First-principles data

Within revPBE, CdGdCsSe3 [Cmcm] is found to have a formation energy of -1.36 eV per atom. SnGeS3 [P21/c] was studied in r²SCAN0, where its formation energy equals -0.46 eV per atom. livingstonite HgSb4S8 (structure from r2SCAN with the rVV10 vdW correction) was studied in r²SCAN+rVV10 with independent particles and HSE06's gap (remark: at long wavelengths), where its refractive index equals 3.21 and its birefringence equals 0.387. Within HSE06+D3, hardystonite (ZnCa2Si2O7) is found to have a calculated least direct gap of 6.34 eV. Within r2SCAN, cubic rubidium tetrahydridoborate [F-43m] is found to have a lattice constant a of 6.941 Å. Within PBE0, rock-salt LiCl [Fm-3m] is found to have a highest phonon at Γ with LO-TO splitting of 397 cm⁻¹ and a LO phonon at Γ of 397 cm⁻¹. Measurements on LiCl (Fm-3m) find a zone-centre LO phonon of 398 cm⁻¹ (derived from TO frequency and measured dielectric constants, Lyddane-Sachs-Teller relation). rock salt barium monoselenide was studied in B3LYP (remark: of the electrons alone, at long wavelengths), where its refractive index equals 2.12 and its birefringence equals 0.000. Experiment gives BaSe (Fm-3m) a refractive index of 2.289 (at 560 nm). hexagonal perovskite MgBa3Sb2O9 was studied in PBE+D3, where its lattice constant a equals 5.863 Å and its lattice constant c equals 14.511 Å. Experimentally, MgBa3Sb2O9 (P63/mmc) has a = 5.844, c = 14.409 Å (diffraction). B2 thallous chloride was studied in vdW-DF2, where its elastic constant C33 equals 41.5 GPa, its elastic constant C44 equals 5.8 GPa and its elastic constant C66 equals 5.8 GPa. When it is measured, the C44 is 7.84 GPa (cubic, single crystal, 298 K). eta-Sn4Au [Ccce] was studied in MS2, where its lattice constant a equals 6.593 Å, its lattice constant b equals 11.811 Å and its lattice constant c equals 6.575 Å. In the lab, Sn4Au (Ccce) shows a = 6.516 Å (298 K, Bond X-ray diffractometry, on the paper's own axes). barium diazide (Ba(N3)2) [P21/m] was studied in RPBE, where its volume equals 18.1 Å³ per atom. Within r²SCAN+D4, CdI2-type palladium ditelluride is found to have a formation energy of -0.35 eV per atom. When it is measured, the formation enthalpy is -75.75 kJ/mol, or -0.2617 eV/atom (298.15 K, solution calorimetry). Cu2SrO2 [I41/amd] was studied in rVV10, where its volume equals 15.2 Å³ per atom. Within r²SCAN+D3, KOH [P21/c] is found to have a volume of 13.2 Å³ per atom. When it is measured, the volume is 14.04 Å³/atom (diffraction). Within LAK, NiLa3 [Pnma] is found to have a magnetic moment of 0.26 μB per atom. NbS2Cl2 [C2/m] was studied in vdW-DF3-opt2, where its calculated band gap equals 1.30 eV. Experimentally, NbS2Cl2 (C2/m) has a band gap of 1.89 eV (single crystal, 298 K, indirect, optical absorption). NaCl-type potassium iodide was studied in vdW-DF3-opt2, where its TO phonon at Γ equals 109 cm⁻¹. Measurements on it find a zone-centre TO phonon of 101 cm⁻¹ (rock-salt, single crystal, from assignment of second-order Raman spectra). Within HSEsol, brannerite-type MgV2O6 [C2/m] (remark: it relaxed far from the starting structure) is found to have a calculated least direct gap of 4.47 eV. rock-salt LaSe [Fm-3m] was studied in vdW-DF-cx, where its lattice constant a equals 6.036 Å. Experiment gives it a = 6.067 Å (NaCl type (B1), powder, synchrotron x-ray diffraction). defect chalcopyrite HgIn2Te4 [I-4] was studied in r²SCAN+rVV10, where its cohesive energy equals 2.67 eV per atom. Within vdW-DF2, diphosphorus pentaselenide (P2Se5) [P21/c] is found to have a formation energy of 0.01 eV per atom. Within vdW-DF2, cubic europous fluoride (remark: without LO-TO splitting) is found to have a highest zone-center phonon of 268 cm⁻¹. monoclinic sodium metathioantimonite (at the r2SCAN geometry) was studied in G₀W₀@r²SCAN, where its calculated least direct gap equals 2.02 eV. Experiment gives NaSbS2 (alloy, Fm-3m) a smallest direct gap of 2.0 eV (film, optical absorption). samarium(III) phosphate (SmPO4) [P21/c] was studied in HSE06+D3 (remark: 4f levels left out), where its calculated least direct gap equals 7.74 eV. lithium metagallate (LiGaO2) [Pna21] was studied in r²SCANh, where its bulk modulus equals 97 GPa. Within PBE0, silicon(IV) iodide (SiI4) [Pa-3] is found to have a calculated least direct gap of 4.75 eV. Na6Si3OS8 [P21/c] was studied in RPBE, where its lattice constant a equals 7.024 Å, its lattice constant b equals 14.840 Å, its lattice constant c equals 17.973 Å and its cell angle β equals 110.41 degrees. Within optB88-vdW, auric chloride (AuCl3) [P21/c] is found to have a calculated band gap of 1.00 eV. Within RPBE, rock-salt LaS [Fm-3m] is found to have a bulk modulus of 74 GPa. As measured, it has a bulk modulus of 83 GPa (fcc). iron dibromide (FeBr2) [P-3m1] (using the Hubbard-U-corrected r2SCAN-rVV10 structure) was studied in r²SCAN+U+rVV10 with independent particles and HSE06's gap, at 589 nm, where its refractive index equals 2.10 and its birefringence equals 0.115. Within LAK, diiron arsenide (Fe2As) [P4/nmm] is found to have a volume of 14.9 Å³ per atom. When it is measured, the volume is 13.10 Å³/atom (diffraction). Within PBE, chalcopyrite zinc tin antimonide is found to have a formation energy of -0.06 eV per atom.